DFT results

AuZn₂Bi in Cm, no. 8
functional: r2SCAN+rVV10
calculated band gap: 0.00 eV

KLiO₂ in Pmmn, no. 59
functional: r²SCAN
calculated band gap: 2.84 eV

wurtzite MgS
functional: r²SCAN
calculated band gap: 4.15 eV

BiSeO₂ in Cm, no. 8
functional: r2SCAN+rVV10
calculated band gap: 1.94 eV

Na₂Se₂O₇ in Fdd2, no. 43
functional: HSE
calculated band gap: 5.42 eV

CuPtSe₂ in Pmmm, no. 47
functional: r2SCAN+rVV10
calculated band gap: 0.00 eV

Zn₂O in P4̄m2, no. 115
functional: r²SCAN
calculated band gap: 0.00 eV

TlFeO₂ in P6̄2c, no. 190
functional: r²SCAN
calculated band gap: 1.63 eV

CaCuP₄O₁₂ in C2/c, no. 15
functional: HSE
calculated band gap: 4.15 eV

β-InSe in P6₃/mmc, no. 194
functional: G0W0 with spin-orbit coupling
calculated band gap: 1.45 eV
measured: band gap 1.34 eV (as the energy of the lowest free exciton, at 17 K, by optical absorption, on a single crystal)

WMn3Al4Si4 in C2/m
functional: r²SCAN
calculated band gap: 0.00 eV

CaRuO₄ in Pbcn, no. 60
functional: r²SCAN
calculated band gap: 0.85 eV

Ru₂P₂Se in Pbcn, no. 60
functional: r2SCAN+rVV10
calculated band gap: 0.00 eV

GaTi₂SbO₈ in P2₁/c, no. 14
functional: r2SCANh
calculated band gap: 3.61 eV

ThCoSn in P4/nmm, no. 129
functional: r²SCAN
calculated band gap: 0.00 eV

Cu₃FeGaRh₃O₉ in P3m1, no. 156
functional: r2SCAN+U+rVV10
calculated band gap: 1.16 eV

Ti2RuO7 in P63/mmc
functional: r2SCAN+rVV10
calculated band gap: 0.53 eV

LiCoBr₂F in C2/m, no. 12
functional: r2SCAN+U
calculated band gap: 2.59 eV

YNiO(PO₄) in P1̄, no. 2
functional: r2SCAN+U+rVV10
calculated band gap: 3.14 eV

Sr4ZnO5 in P21
functional: r²SCAN
calculated band gap: 2.86 eV

Sc₂Ge₃N₆ in P2₁/m, no. 11, spin-unpolarized
functional: r²SCAN
calculated band gap: 1.33 eV

BeMnAl2O6 in I41/amd
functional: HSE
calculated band gap: 3.05 eV

Cu₅NbO₄ in P2₁/c, no. 14
functional: r²SCAN
calculated band gap: 0.00 eV

pyrite IrN₂
functional: HSE
calculated band gap: 0.00 eV